HSE12 run on cubic Laves phase TiCo2 finished: average DOS within approximately ±0.2 eV of the Fermi level = 0.874 states/eV per atom
DFT-PBEsol run on tetragonal Au2 Co1 S4 Sn1 in I-42m (remark: without LO-TO splitting) finished: top zone-centre optical mode = 370 cm^-1
OFR2 run on HfW3C2As2 in P3m1, on the lattice of HfTa3C2As2 finished: theoretical energy gap = 0.00 eV
DFT-r2SCAN run on orthorhombic As2 B3 Sb1 in Imm2, -1.2% (010) biaxial strain finished: lowest zone-centre optic mode frequency (negative when imaginary) = 147.9 cm^-1, κ_l,avg (300 K) = 302.7 W/(m·K), mean κ_lat of the monoisotopic crystal at T = 300 K = 375.4 W/(m·K)
DFT-HSE06 run on MgHgZnSe3 in P3m1 finished: V/N = 26.3 Å³/atom
MACE-MPA-0 (machine-learned potential) run on hexagonal Co3 Cu1 Mo2 in P-6m2 (remark: without LO-TO splitting) finished: top zone-centre optical mode = 220 cm^-1
r2SCAN+D3(BJ) run on LiInSeTe in R3m (remark: doubtful: it includes the strain energy of another functional's geometry) finished: formation enthalpy = -0.86 eV/atom
DFT-r2SCAN run on tetragonal Hf1 Mo1 Ni1 Ti1 in P4mm finished: D_calc = 10.00 g cm⁻³, mean distance to the closest neighbouring atom = 2.704 angstrom, unit-cell parameter a = 3.196 angstrom, lattice parameter c = 6.193 angstrom, mean distance between the nickel site and the 14 closest atoms = 2.917 angstrom
rMS-RPBEl run on B2 NiMn in Pm-3m finished: net spin moment = 2.39 μB per atom
DFT-HSE06 run on orthorhombic As1 Ca1 P1 Si1 in I212121 finished: theoretical smallest direct gap = 2.160 eV
DFT (LDA) run on hexagonal C1 Hf2 Si1 in P63/mmc finished: V/N = 14.9 Å³/atom
DFT-HSE06 run on tetragonal Nb1 Pt4 Zn3 in I4/mmm finished: polycrystalline longitudinal elastic wave velocity v_l = 4.455 km/s, transverse sound velocity v_t of the polycrystalline aggregate = 2.151 km/s, Debye temperature derived from elastic moduli = 292.3 K
DFT-r2SCAN run on hexagonal B4 Sc1 V1 in P6/mmm (remark: without LO-TO splitting) finished: top zone-centre optical mode = 854 cm^-1
MVS run on cubic Al1 Co2 Fe1 in Fm-3m, uniaxial strain ε = -2.4% along [001] finished: net spin moment = 1.34 μB per atom; vs experiment: unstrained Al1 Co2 Fe1 (Fm-3m): saturation moment per atom 1.175 μB (polycrystal, 10 K, M-H loop)
HISS run on monoclinic ordered In0.75Al0.25Sb in Pm, in the unit cell of Ga3AlSb4 finished: theoretical smallest direct gap = 1.540 eV
PET-OMAD-S (machine-learned potential) run on monoclinic Au2 Hg1 S1 Se3 Sn1 in Cm, in the unit cell of Ag2HgSnSSe3 (remark: without LO-TO splitting) finished: top zone-centre optical mode = 279 cm^-1